Calculated properties

1. monoclinic zirconium titanium telluride ZrTiTe₄ [P2/m, #10], uniaxial strain ∥ [001]: +2%, transverse dimensions constant: rev-vdW-DF2 calculated band gap 0.0 eV
2. C4H12F4O2Te2Ge2 [P-1], at 4.5 GPa: r2SCAN+rVV10+SOC hole effective mass (harmonic mean over directions) 2.477 m_e
3. hexagonal TiB₂: LDA average DOS within approximately ±0.2 eV of the Fermi level 0.131 states/eV per atom
4. monoclinic palladium gold carbide Pd₅AuC₂ [C2, #5]: MACE-MPA-0 (machine-learned potential) formation energy per atom 0.3 eV per atom
5. Mn2CoAl3 [P4/mmm], +3% biaxial strain in the (001) plane: PBEsol average DOS within approximately ±0.2 eV of the Fermi level 0.674 states/eV per atom, spin polarisation near the Fermi level -58.56 %, largest local spin magnetic moment μ_spin 1.900 μ_B, magnetocrystalline anisotropy energy E_MCA (positive favors an easy axis) 0.089 meV/atom, MAE per unit volume (positive for easy-axis anisotropy) 1.173 MJ/m³, M_orb for the most magnetic atomic species 0.040 μ_B
6. orthorhombic InB₃N₄ [Amm2, #38], +1.5% (010) biaxial strain, out-of-plane dimension fixed: PBEsol hole effective mass (harmonic mean over directions) 0.527 m_e, E_strain 6.871 meV/atom, half-trace of the in-plane stress tensor (compression negative) 7.817 GPa
7. tetragonal PbSiP₂ [I4̄2d, #122]: PET-MAD-S 1.6 (machine-learned potential) (remark: doubtful: the cell is unstable against strain in DFT) elastic stiffness coefficient c11 124.6 GPa, elastic stiffness coefficient c12 60.13 GPa, elastic stiffness coefficient c13 39.82 GPa, elastic stiffness coefficient c33 51.82 GPa, elastic stiffness coefficient c44 22.17 GPa
8. Sn₂SeTe, 2D slab: HSE12s EA 3.3 eV
9. monoclinic chromium tantalum molybdenum carbide Cr₂TaMoC₄ [Cm, #8]: PBEsol calculated band gap 0.0 eV
10. hexagonal niobium carbide NbC [P6̄m2, #187]: r2SCAN atomic volume 12 A^3/atom; vs experimental value: NbC (Fm-3m): volume = 11.16 Å³/atom (diffraction)
11. tetragonal Cs₂N₃Br [P4/mbm, #127]: TASK m_e* 1.10 m_e
12. Pb2MgZnSe4 [Pm]: PBEsol atomic volume 30 A^3/atom
13. rhombohedral Ba-Sr-Zn compound BaSrZn₂ [R3m, #160]: HSEsol average DOS within approximately ±0.2 eV of the Fermi level 0.732 states/eV per atom, mean carrier speed at the Fermi energy 3.445 10⁵ m/s
14. tetragonal potassium lanthanum tin oxide KLaSn₂O₆ [P4/mmm, #123]: MACE-MPA-0 (machine-learned potential) VRH shear modulus G 81.99 GPa, Young's modulus (Voigt–Reuss–Hill average) 207.5 GPa, Poisson's ratio (Voigt–Reuss–Hill average) 0.266, isotropic aggregate V_P 6.464 km/s, shear sound speed (polycrystalline) 3.652 km/s, Θ_D (elastic) 504.0 K
15. orthorhombic C₂H₆Cl₅SeTa [Cmc2₁, #36], under an applied pressure of 0.5 GPa: HSE06+D3 atomic volume 17 A^3/atom
16. ferroelectric LiTaO₃ [R3c, #161]: MACE-MPA-0 (machine-learned potential) elastic stiffness coefficient c44 86.94 GPa, Poisson's ratio (Voigt–Reuss–Hill average) 0.213, isotropic aggregate V_P 5.638 km/s, shear sound speed (polycrystalline) 3.404 km/s, Θ_D (elastic) 505.8 K; vs experimental value: C44 = 94 GPa (single crystal, 298 K, constant field), Poisson's ratio = 0.207 (trigonal, 298 K, Hill average of measured adiabatic single-crystal elastic constants), longitudinal speed of sound = 6.2 km/s (single crystal), transverse speed of sound = 3.6 km/s, Debye temperature = 452 K (single crystal, diffraction)
17. MgZnLa2Ge2 [Immm], on the lattice of MgZnLa2Sn2: r2SCAN average DOS within approximately ±0.2 eV of the Fermi level 0.436 states/eV per atom, VRH shear modulus G 29.24 GPa, Young's modulus (Voigt–Reuss–Hill average) 68.35 GPa, Poisson's ratio (Voigt–Reuss–Hill average) 0.169, isotropic aggregate V_P 3.781 km/s, shear sound speed (polycrystalline) 2.387 km/s
18. tetragonal W-Mn-Pt-Ni compound W₂MnPtNi₂ [P4mm, #99]: AM05 average DOS within approximately ±0.4 eV of the Fermi level 0.915 states/eV per atom, largest local spin magnetic moment μ_spin 2.638 μ_B
19. PbMoO4 [I41/a], at 16 GPa: r2SCAN length of lattice vector a 5.258 angstrom, cell parameter along the c axis 11.13 angstrom, crystallographic density D_x 7.924 g cm⁻³, average nearest-neighbor distance 1.885 angstrom, average nearest-neighbor distance at the 8-coordinate Pb site 2.466 angstrom; vs experimental value: PbMoO4 (wulfenite, I41/a) at ambient pressure: a = 5.435, c = 12.11 Å, density = 6.7 g/cm³
20. Cu2FeAlO4 [P-3m1], +2% biaxial strain in the (10-10) plane: PBEsol average DOS within approximately ±0.2 eV of the Fermi level 0.375 states/eV per atom, spin polarisation near the Fermi level -99.66 %, largest local spin magnetic moment μ_spin 1.003 μ_B, half-trace of the in-plane stress tensor (compression negative) 7.728 GPa
21. monoclinic Co₄Al₂Si₃Ge [Cm, #8]: LAK average DOS within approximately ±0.2 eV of the Fermi level 0.301 states/eV per atom
22. KBiSn2O6 [R3]: MACE-MPA-0 (machine-learned potential) VRH shear modulus G 57.03 GPa, Young's modulus (Voigt–Reuss–Hill average) 144.3 GPa, elastic stiffness coefficient c11 200.9 GPa, elastic stiffness coefficient c12 93.55 GPa, elastic stiffness coefficient c13 51.23 GPa, elastic stiffness coefficient c33 149.7 GPa
23. Bi4Sb2S9 [Cm]: r2SCAN+D3(BJ) crystallographic density D_x 5.940 g cm⁻³, average nearest-neighbor distance 2.719 angstrom, length of lattice vector a 18.79 angstrom, length of lattice vector b 3.970 angstrom, cell parameter along the c axis 13.09 angstrom, angle β between the conventional lattice vectors a and c 128.4 °
24. rhombohedral chromium nickel fluoride CrNiF₆ [R3̄, #148], ε_biax = -3% in the (0001) plane: HSE06 calculated smallest direct gap 2.771 eV, largest local spin magnetic moment μ_spin 1.813 μ_B, E_strain 2.990 meV/atom, half-trace of the in-plane stress tensor (compression negative) -1.382 GPa
25. SrAu2S2 [P-3m1]: PBEsol formation energy per atom -0.7 eV per atom
26. tetragonal gadolinium telluride GdTe₂ [P4/nmm, #129]: PBEsol atomic volume 28 A^3/atom
27. trigonal Hf₂SnSSe₅ [P3m1, #156], +2% (0001) biaxial strain, out-of-plane dimension fixed: r2SCAN0 calculated band gap 2.1 eV
28. tetragonal Ti-Co-Ni compound TiCoNi₂ [P4/mmm, #123]: EAM (force field) atomic volume 12 A^3/atom
29. tetragonal Rh₄Cu₂In₂BC [I4/mmm, #139]: vdW-DF-C09 average DOS within approximately ±0.2 eV of the Fermi level 0.342 states/eV per atom
30. orthorhombic GaB₄P₄Sb [Imm2, #44]: PBEsol formation energy per atom -0.1 eV per atom
31. orthorhombic SnC₆Si [Amm2, #38], -2% [010] uniaxial strain: r2SCAN+rVV10 (remark: doubtful: the cells may differ in a second way, such as a distortion that only some of them made, so their differences needn't come from the stated change) E_strain 1.202 meV/atom, longitudinal stress in uniaxial tension (+) or compression (−) -0.391 GPa
32. orthorhombic silver gold sulfide AgAuS [Ima2, #46], P1 configuration, 50% heteroatomic pairs: PET-OMat-S+D3(BJ) (machine-learned potential) bulk modulus K 33 GPa